Calculated properties

* ordered Hf0.5Zr0.5S2, two-dimensional (2D) nanosheet: DFT-PBE ionization potential 6.45 eV
* Ga2AlNSb2 (I-4m2, #119): PET-MAD-S 1.6 (machine-learned potential) lowest optical phonon frequency at Γ (imaginary shown as negative) 45.46 1/cm
* Sc3AlO6 (R3, #146): SevenNet-l3i5 (machine-learned potential) ΔHf -3.35 eV atom⁻¹
* ordered Ge1.5Si1.5N4 (C2, #5), ε_[001] = +2.4%, uniaxial: DFT-PBE theoretical smallest direct gap 3.063 eV
* PtSn4 (Ccce, #68), ε_[001] = +1.5%, uniaxial: DFT (r2SCAN) unit-cell parameter b 11.43 Å, volumetric mass density 9.227 g/cm3, avg. NN distance rNN 2.802 Å, shortest bond length from Sn to its first coordination sphere 2.802 Å, d_max from Sn to its first coordination shell 2.828 Å, mean lateral strain ε_lat -0.319 % [observed: PtSn4 (Ccce): a = 6.426, b = 11.381, c = 6.397 Å (diffraction, on the paper's own axes)]
* Pb2MgSSe2 (Immm, #71), under biaxial strain of +3% in the (010) plane: PBE0@PBE theoretical smallest direct gap 2.104 eV
* ordered W0.75Mo0.25S2 (P-6m2, #187), [1-100]–[0001] shear strain: +0.75%: GFN1-xTB (tight binding) hole conductivity effective mass (directional harmonic mean) 0.703 m_e, energy difference ΔE with respect to the unstrained lattice 0.030 meV atom⁻¹, shear stress τ 0.081 GPa
* Al2AsSb (P-4m2): SevenNet-0+D3(BJ) (machine-learned potential) compression modulus 62 GPa
* Au2AgSn2 (I41/amd): revTPSS (remark: doubtful: it includes the strain energy of another functional's geometry) ΔHf -0.03 eV atom⁻¹
* Sr2HfRuO6 (P4/mmm, #123): rVV10 D(E) averaged from about 0.2 eV below to about 0.2 eV above EF 0.240 states/eV per atom, largest atomic spin magnetic moment 1.120 Bohr magnetons
* Pb3Zr2O7 (I4/mmm, #139), at p = 3 GPa: revPBE conduction-band effective mass 0.42 m_e
* SiO2 (I4/mmm, #139), under biaxial strain of +0.5% in the (001) plane: DFT (r2SCAN) energy difference ΔE with respect to the unstrained lattice 0.385 meV atom⁻¹, mean in-plane normal stress in the tension-positive convention 0.917 GPa
* TaNb4N5 (P-6m2), +2% uniaxial strain along [11-20], other dimensions held: PET-OMat-S (machine-learned potential) energy difference ΔE with respect to the unstrained lattice 7.783 meV atom⁻¹, applied uniaxial stress (σ > 0 for tension) 10.95 GPa
* ordered Ge0.25Si0.75O2 (Pmmm, #47), ε_[001] = -1%, uniaxial: DFT-PBE hole conductivity effective mass (directional harmonic mean) 1.293 m_e, energy difference ΔE with respect to the unstrained lattice 1.241 meV atom⁻¹, applied uniaxial stress (σ > 0 for tension) -4.698 GPa
* ordered Hg0.5Zn0.5S (P3m1, #156): DFT-PBE theoretical Eg 0.37 eV
* Zr4InAlC2 (P-6m2, #187): DFT-PBE volumetric mass density 6.125 g/cm3, avg. NN distance rNN 2.506 Å, a 3.344 Å, unit-cell edge length c 14.86 Å, mean distance d_avg of the 12 nearest atoms from the In site 3.272 Å
* fluorite HfO2: DFT-PBE (remark: doubtful: it includes the strain energy of another functional's geometry) ΔHf -3.53 eV atom⁻¹ [observed: HfO2 (phase not stated): formation enthalpy -1145.5 kJ/mol]
* SnSi6C7 (R3m, #160), +2.4% [0001] uniaxial strain, lateral dimensions fixed: PET-MAD-S 1.6+D3(BJ) (machine-learned potential) energy difference ΔE with respect to the unstrained lattice 9.326 meV atom⁻¹, applied uniaxial stress (σ > 0 for tension) 11.10 GPa
* NbMo (Cmmm, #65): DFT (LDA) a 3.176 Å, unit-cell parameter b 4.513 Å, unit-cell edge length c 4.464 Å, volumetric mass density 9.804 g/cm3, avg. NN distance rNN 2.739 Å, shortest bond length from Nb to its first coordination sphere 2.739 Å
* NaAuTe (Cmcm, #63), lattice fixed to that of AgAuTe: DFT-PBEsol theoretical Eg 0.00 eV
* Co2Pd (P-3m1, #164), ε_[0001] = +1.5%, uniaxial: MEAM (force field) average volume per atom 12.5 Å^3/atom
* Ge3C (P-6m2, #187): DFT (LDA) lowest optical phonon frequency at Γ (imaginary shown as negative) 54.59 1/cm
* RuCoCuAl (F-43m, #216): DFT-PBEsol (remark: without LO-TO splitting) maximum zone-center phonon frequency (no LO-TO splitting) 338 1/cm
* InGaO3 (I4/mcm, #140), at p = 2.5 GPa: DFT-PBEsol a 5.397 Å, unit-cell edge length c 7.317 Å, volumetric mass density 7.247 g/cm3, avg. NN distance rNN 1.982 Å, shortest bond length from In to its first coordination sphere 2.227 Å, d_max from In to its first coordination shell 2.227 Å
* ordered InP0.5As0.5 (P-4m2, #115), under biaxial strain of -3% in the (001) plane: hybrid DFT (HSE06) theoretical Eg 0.70 eV
* GdW2BSi (Cmcm, #63): PBE+U a 3.904 Å, unit-cell parameter b 11.41 Å, unit-cell edge length c 7.735 Å
* GeSb2Se2Te2, two-dimensional (2D) nanosheet: rev-vdW-DF2 theoretical Eg 0.23 eV
* RhCo3Pt (R3m, #160), under biaxial strain of -0.8% in the (0001) plane: DFT (LDA) D(E) averaged from about 0.2 eV below to about 0.2 eV above EF 1.342 states/eV per atom, spin polarization near the Fermi level -26.19 %, largest atomic spin magnetic moment 1.666 Bohr magnetons
* Ba2HfNbO6 (P4/mmm, #123): MACE-MPA-0 (machine-learned potential) C44 67.99 GPa
* ordered W0.75Mo0.25O2 (P-6m2, #187): rVV10 volumetric mass density 9.160 g/cm3, avg. NN distance rNN 2.063 Å, a 2.856 Å, unit-cell edge length c 19.90 Å, mean distance d_avg of the 3 nearest atoms from the O site 2.063 Å
* HfSTe, two-dimensional (2D) nanosheet: DFT (LDA) electron work function 4.99 eV
* ordered Hf0.25Zr0.75O2 (P-42m, #111), under biaxial strain of -1% in the (110) plane: DFT-PBE theoretical Eg 4.15 eV